DFT results

At the PET-MAD-S 1.6 (machine-learned potential) level, orthorhombic InGaPSb [Pmm2] shows a bulk modulus B of 55 GPa. According to PBE, wurtzite AlAs [P63mc] has a bulk modulus B of 67 GPa. In experiments on AlAs (zincblende, F-43m), the bulk modulus is 77 GPa. At the PET-MAD-S 1.6 (machine-learned potential) level, rhombohedral Mg₅S₄Se [R3m] shows a bulk modulus B of 55 GPa. At the PET-MAD-S 1.6 (machine-learned potential) level, La3Pb [Pm-3m] shows a bulk modulus B of 44 GPa. At the PET-OMat-S (machine-learned potential) level, hexagonal DyFePt₄ [P-6m2] shows a bulk modulus B of 163 GPa. At the EAM (force field) level, tetragonal PtPdNi₂ [I4/mmm] shows a bulk modulus B of 200 GPa. At the PET-OMat-S (machine-learned potential) level, AuCu3-type LaBi₃ shows a bulk modulus B of 52 GPa. According to SevenNet-0 (machine-learned potential), trigonal AlNiCu [P3m1] has a bulk modulus B of 146 GPa. According to PBEsol, rock-salt SrS [Fm-3m] has a bulk modulus B of 53 GPa. In experiments on it, the bulk modulus is 58 GPa. According to PBEsol, Pt3Cd [Pm-3m] has a bulk modulus B of 225 GPa. According to PBEsol, orthorhombic SnSi₇ [Pmm2] has a bulk modulus B of 84 GPa. According to PET-OMat-S (machine-learned potential), orthorhombic MnCoPtNi [Pmmm] has a bulk modulus B of 119 GPa. According to SevenNet-l3i5 (machine-learned potential), Li2TaNbSe6 [P4/m] has a bulk modulus B of 68 GPa. According to SevenNet-l3i5 (machine-learned potential), Ba2ZrPbO6 [P4/mmm] has a bulk modulus B of 126 GPa. According to PBEsol, orthorhombic RbBF₄ [Cmcm] has a bulk modulus B of 14 GPa. At the PBE level, rhombohedral InScN₂ [R3m] shows a bulk modulus B of 131 GPa. At the PET-OMAD-S (machine-learned potential) level, trigonal Li₂InGa₂As [P3m1] shows a bulk modulus B of 47 GPa. At the SevenNet-l3i5 (machine-learned potential) level, tetragonal WMoO₆ [P4/mmm] shows a bulk modulus B of 205 GPa. At the MACE-MPA-0 (machine-learned potential) level, monoclinic Cd₃Ga₂SnO₈ [Cm] shows a bulk modulus B of 131 GPa. At the PBE level, monoclinic Y₂GeSiO₇ [Cm] shows a bulk modulus B of 128 GPa. At the PET-OMat-S (machine-learned potential) level, cubic NiFe₂ [Fm-3m] shows a bulk modulus B of 121 GPa. In the lab, NiFe2 (alloy, Fm-3m) shows a bulk modulus of 101.6 GPa (298 K, adiabatic). According to MACE-MPA-0 (machine-learned potential), hexagonal AgInPb₂ [P-6m2] has a bulk modulus B of 35 GPa. At the LDA level, Mg3ZnO4 [Pm-3m] shows a bulk modulus B of 182 GPa. According to MEAM (force field), alpha-Cr has a bulk modulus B of 191 GPa. In the lab, Cr (Im-3m) shows a bulk modulus of 200 GPa (bcc, powder, 300 K, XRD compression curve in DAC).